First-principles data

Q: What does HSE06 give for the copper niobium chloride CuNbCl₆ (Cm, No. 8)?
A: The theoretical direct band gap is 2.43 eV.

Task: estimate the RPBE result for SrPr₃Ni₄ intermetallic (P2₁/m, No. 11) (compare: mixture) (remark: 4f levels left out).
Answer: V_RPBE 24.65 Å³/atom and formation energy computed using the RPBE functional -0.216 eV atom⁻¹

Task: estimate the effective-mass theory with HSE06 parameters and dopant level result for Hg-doped GaAs (1.5×10¹⁴ cm⁻³) under +0.6% strain (remark: the next with an even envelope).
Answer: energy separation to the next level 24.1 meV

Task: estimate the r2SCAN result for PdTl intermetallic (Pm-3m, No. 221).
Answer: volumetric mass density 13.54 g cm⁻³, cohesive energy E_c 3.24 eV atom⁻¹ and DOS at E_F 0.30 per eV per atom

Task: estimate the r2SCAN result for LiPd2Pb (Fm-3m).
Answer: formation energy -0.43 eV atom⁻¹

Q: What does r2SCAN give for the (0 0 1) surface of barium iridium silicide BaIr₂Si₂ (I4/mmm, No. 139) (another termination)?
A: The surface energy σ is 1.02 J m⁻².

Q: What does r2SCAN give for NaC₂O₂ (P2₁/c, No. 14)?
A: The volume is 12.1 Å³/atom.

Task: estimate the r2SCAN+rVV10 result for radium telluride (RaTe) (Pm-3m, No. 221).
Answer: formation energy -1.89 eV atom⁻¹

Task: estimate the Quantum ESPRESSO (PBE, charged gate) result for H|Si4|Cl at −2% strain with 16.5×10¹² holes per cm².
Answer: applied gate voltage -1.21 V and capacitance-equivalent thickness (CET) 1.77 nm

Q: What does PBE+U give for the 2% tensile-strained Pd(100)/NiO/NiO/NiO stack?
A: The surface work function is 3.90 eV, the ΔE_ordering is 89.9 meV, the overlayer stress is -15.0 N/m and the separation work is 0.849 J m⁻².

Q: What does r2SCAN+rVV10 give for CdGeSe3 (I-42d)?
A: The volume is 27.4 Å³/atom.

Q: What does VASP (PBEsol with hybrid band edges) give for MoTe₂:Nb ([Nb] = 10^18.5 cm⁻³, growth temperature 800 °C, anion share 0.6) (remark: an upper limit)?
A: The log10 of the compensating charge concentration in cm⁻³ is 12.

Task: estimate the HSE06 result for CsBePO4 (P63mc).
Answer: theoretical direct band gap 7.36 eV

Q: What does r2SCAN give for the (0 0 1) surface of strontium lanthanum nickel nitride SrLaNi₂N₂ (P-4m2, No. 115)?
A: The surface energy σ is 1.14 J m⁻².

Q: What does our DFT code (PBEsol) give for SiO2: α-quartz with 2 N, 1 P and 1 H added, and 1 O and 1 Si removed, in charge state +1, structure 550243?
A: The ΔE vs. initial structure is -0.78 eV.

Q: What does r2SCAN give for the (3 1 1) surface of beryllium zinc aluminum arsenide BeZnAl₆As₈ (F-43m, No. 216)?
A: The surface energy σ is 0.83 J m⁻².

Q: What does r2SCAN give for lanarkite (monobasic lead sulfate)?
A: The volumetric mass density is 6.95 g cm⁻³, the formation energy with respect to competing phases is -13 meV atom⁻¹ and the cohesive energy E_c is 4.37 eV atom⁻¹.
Experimentally, it has a density of 6.92 g/cm³ (lanarkite, given as specific gravity).

Q: What does r2SCAN give for NpOS (P4/nmm, No. 129)?
A: The volume is 16.4 Å³/atom.
As measured, it has a volume of 16.23 Å³/atom (diffraction).

Task: estimate the r2SCAN result for the strontium ruthenium carbide SrRu₂C₂ (Fddd, No. 70).
Answer: formation energy -0.07 eV atom⁻¹

Task: estimate the r2SCAN result for the lithium palladium hydride Li₂PdH₂ (I4/mmm, No. 139).
Answer: volumetric mass density 4.15 g cm⁻³, formation energy with respect to competing phases -37 meV atom⁻¹, cohesive energy E_c 2.85 eV atom⁻¹ and DOS at E_F 0.07 per eV per atom

Q: What does VASP (LAK) give for In₂PSb on InSb (ε = +0.1%) with cation-first stacking (remark: positive if it keeps its carrier in the second material)?
A: The VBM offset is 0.0532 eV and the CBM offset is -0.323 eV.

Q: What does our DFT code (PBEsol) give for Si: silicon with 1 Ge and 1 Sb added, and 3 Si removed, in charge state −1, structure e4d7e5?
A: The ΔE vs. initial structure is -0.79 eV.

Task: estimate the r2SCAN result for the calcium thorium germanide CaThGe₃ (P-4m2, No. 115).
Answer: formation energy -0.68 eV atom⁻¹

Q: What does VASP (PBEsol) with Borisov's relation give for Cu with 0.11% Ti, 120 nm grains and Σ5(100) twist boundaries?
A: The host diffusion activation energy Q_GB in the covered boundary is 1.00 eV, the in-grain solute concentration c_g is 0.086 at%, the energy of segregation is -0.386 eV and the log₁₀ of the lifetime τ in hours is 2.55.

Task: estimate the r2SCAN+rVV10 result for Th₃PbSi₄O₁₆ (Cm, No. 8).
Answer: volume 13.0 Å³/atom

Task: estimate the r2SCAN+rVV10 result for the (0 0 1) surface of Sc₂PoO₂ (I4/mmm, No. 139).
Answer: surface energy σ 0.61 J m⁻²

Q: What does r2SCAN give for the (10-12) surface of Pr3Al4Si6 (P-3m1)?
A: The WF is 3.68 eV.

Q: What does our DFT code (PBEsol with a tuned U) give for a hole in corundum-structured Ga₂O₃ under strains of +1% and +1%?
A: The polaron binding energy is 0.640 eV, the hopping energy barrier ΔE_hop is 0.423 eV and the vertical (optical) detrapping energy is 2.31 eV.

Q: What does r2SCAN+rVV10 give for the (0001) surface of lead cadmium oxide Pb₂CdO₃ (P-3, No. 147)?
A: The ionization potential (IP) is 4.50 eV.

Task: estimate the r2SCAN result for ZrGa₂ intermetallic (P4/nmm, No. 129).
Answer: volumetric mass density 7.19 g cm⁻³, cohesive energy E_c 4.30 eV atom⁻¹ and DOS at E_F 0.34 per eV per atom

Task: estimate the r2SCAN result for the (1 0 3) surface of actinium nickel germanide AcNiGe₂ (Pmmn, No. 59) (non-spin-polarized).
Answer: surface energy σ 0.99 J m⁻²

Task: estimate the r2SCAN+rVV10 result for perovskite-type Rh₃LaB.
Answer: volumetric mass density 9.96 g cm⁻³, formation energy with respect to competing phases -41 meV atom⁻¹, cohesive energy E_c 6.33 eV atom⁻¹ and DOS at E_F 0.59 per eV per atom